{"compound": "indium gallium aluminum nitride (InGaAlN3)", "space_group": "P3m1, No. 156", "system": "uniaxially strained by +1.2% along [0001]", "method": "HSE06@PBE", "theoretical lowest direct band-gap energy E_dir [eV]": 1.843}
{"compound": "wurtzite InP", "method": "r2SCAN+D3(BJ)", "cell volume per atom [Å³/atom]": 25.4, "measured": "InP (F-43m): volume 25.41 Å³/atom (diffraction)"}
{"compound": "SnSeTe", "system": "sheet", "method": "DFT-LDA", "work function Φ [eV]": 5.50}
{"compound": "gadolinium palladium boride (GdPd3B)", "space_group": "Pm-3m, No. 221", "method": "DFT (PBEsol)", "density of states N(E) averaged over approximately E_F ± 0.2 eV [states/eV per atom]": 0.702, "spin polarization ratio near the Fermi energy [%]": -4.90, "largest local spin magnetic moment μ_spin [Bohr magnetons]": 6.778}